{"compound": "Fe2P-type dimanganese phosphide", "space_group": "P-62m", "method": "DFT-r2SCAN", "mean atomic volume [Å3/atom]": 12.4, "experiment": "volume = 12.26 Å³/atom (diffraction)"}
{"compound": "Sn2GaCoSb3", "space_group": "R-3m", "method": "r²SCAN+rVV10", "remark": "the magnetic order is undecided", "maximum on-site magnetic moment [μ_B]": 0.47, "magnetisation μ_0M [T]": 0.01, "abs((N_↑ − N_↓)/(N_↑ + N_↓)) at E_F [%]": 56, "magnetic energy difference ΔE = E_other − E_FM (lowest-energy other order) [meV per magnetic atom]": 0.0}
{"compound": "Ba2Bi", "space_group": "I4/mmm", "method": "r²SCAN+rVV10", "ρ [g/cm³]": 6.04, "energy relative to the most stable decomposition products [meV per atom]": 20, "cohesive energy [eV per atom]": 3.34, "density of states at the Fermi energy [per eV per atom]": 0.41}
{"compound": "Ru3O4", "space_group": "C222_1", "method": "DFT-r2SCAN", "magnetic moment per atom [μB per atom]": 0.00}